Simulation summary

ScMgAl₂ (I4/mmm, tetragonal) by r2SCAN+rVV10 => volume 18.9 Å³ per atom
HoCo2CuB2 (Cmmm) by r2SCAN meta-GGA => volume 11.0 Å³ per atom
TlLaIn₄I₄Br₄ (I4̄, tetragonal) by r2SCAN meta-GGA => volume 38.1 Å³ per atom
Ti₄Ta₃N₈ (P4₃32, cubic) by r2SCAN meta-GGA => volume 10.4 Å³ per atom
ZrPt3 (R-3m) by r2SCAN+rVV10 => volume 16.1 Å³ per atom; vs experiment: ZrPt3 (Pm-3m): volume = 15.88 Å³/atom (diffraction)
Ti2VSn (P42/mmc) by DFT-LDA => volume 15.9 Å³ per atom
CaCu₂SnGeTe₄ (Cm, monoclinic) by r2SCAN+rVV10 => volume 26.3 Å³ per atom
CsPbAs (P6₃mc, hexagonal) by r2SCAN+rVV10 => volume 37.1 Å³ per atom